Task: estimate the r2SCAN+rVV10 result for AuTiP (space group I4/mmm).
Answer: magnetization M 0.00 μB/atom

Q: What does r²SCAN give for SnTc3 (space group Pmmn) (remark: the magnetic order is undecided)?
A: The magnetization M is 0.00 μB/atom.

Task: estimate the r²SCAN result for Pb2PoS (space group P-3m1).
Answer: magnetization M 0.00 μB/atom

Task: estimate the r²SCAN result for MgPbO3 (space group R3c).
Answer: magnetization M 0.00 μB/atom

Task: estimate the r2SCAN+U result for Ca4TiO5 (space group P1).
Answer: magnetization M 0.03 μB/atom

Q: What does r²SCAN give for Zn2Lu2O5 (space group P63/mmc)?
A: The magnetization M is 0.00 μB/atom.

Q: What does r²SCAN give for Ir24Ho8B5 (space group Pm-3m) (remark: 4f moments left out)?
A: The magnetization M is 0.00 μB/atom.

Task: estimate the HSE result for Zr7O11NF9 (space group P3c1).
Answer: magnetization M 0.00 μB/atom

Task: estimate the r²SCAN result for CF-type calcium monoaluminate.
Answer: magnetization M 0.00 μB/atom

Task: estimate the r2SCAN+rVV10 result for BaLiAs (space group P-6m2).
Answer: magnetization M 0.00 μB/atom

Task: estimate the r2SCAN+rVV10 result for MgBeSi2N4 (space group I-4).
Answer: magnetization M 0.00 μB/atom

Q: What does r²SCAN give for CuIn2GeO6 (space group P21) (remark: the magnetic order is undecided)?
A: The magnetization M is 0.03 μB/atom.

Q: What does r²SCAN give for ScCa4AsS4 (space group I4/mmm)?
A: The magnetization M is 0.00 μB/atom.

Q: What does r²SCAN give for Tc2NbSb (space group Fm-3m)?
A: The magnetization M is 0.00 μB/atom.

Q: What does r2SCAN+rVV10 give for SnAlAsO4 (space group Pnma)?
A: The magnetization M is 0.00 μB/atom.

Q: What does r2SCAN+rVV10 give for CuCr2As2 (space group P-6m2)?
A: The magnetization M is 1.40 μB/atom.

Task: estimate the r2SCAN+rVV10 result for AuPdGd2Se5 (space group C2/m) (remark: the magnetic order is undecided).
Answer: magnetization M 0.00 μB/atom

Task: estimate the r2SCAN+U result for lanthanum nickel manganese oxide (space group Cc).
Answer: magnetization M 0.00 μB/atom
In experiments on La2NiMnO6 (cation-ordered double perovskite, P21/c), the saturation moment per atom is 0.45 μB (powder, 5 K, magnetometry).

Q: What does r2SCAN0 give for Sm2La3Ca11O14 (space group P4mm) (remark: 4f moments left out)?
A: The magnetization M is 0.01 μB/atom.

Q: What does r²SCAN give for cobalt triphosphide (space group Im-3)?
A: The magnetization M is 0.00 μB/atom.

Q: What does r²SCAN give for YHfGe2N5 (space group Cmcm)?
A: The magnetization M is 0.00 μB/atom.

Q: What does r2SCAN+U give for MnTiO3F (space group Cc)?
A: The magnetization M is 0.67 μB/atom.

Task: estimate the r²SCAN result for GaZr2C (space group P63/mmc).
Answer: magnetization M 0.00 μB/atom

Q: What does r2SCAN+rVV10 give for WCuF8 (space group Pnma) (remark: the magnetic order is undecided)?
A: The magnetization M is 0.10 μB/atom.

Task: estimate the r²SCAN result for MoW19Si4 (space group P4mm).
Answer: magnetization M 0.00 μB/atom

Q: What does r2SCAN+rVV10 give for TaFe3Se5 (space group C2/m)?
A: The magnetization M is 0.00 μB/atom.

Task: estimate the r²SCAN result for Sc4Ni2In3Si (space group Cmmm) (remark: the magnetic order is undecided).
Answer: magnetization M 0.01 μB/atom

Q: What does r²SCAN give for silicon dioxide (space group I4/m)?
A: The magnetization M is 0.00 μB/atom.

Task: estimate the r²SCAN result for TmK3Sb2 (space group Ibam) (remark: 4f moments left out).
Answer: magnetization M 0.00 μB/atom

Q: What does r2SCAN+U give for ferrous molybdate (space group P2/c)?
A: The magnetization M is 0.00 μB/atom.

Task: estimate the r2SCAN+rVV10 result for Bi2Cu4O (space group C2/m).
Answer: magnetization M 0.00 μB/atom

Task: estimate the r²SCAN result for V2HfSc4Li2N8 (space group Pc).
Answer: magnetization M 0.08 μB/atom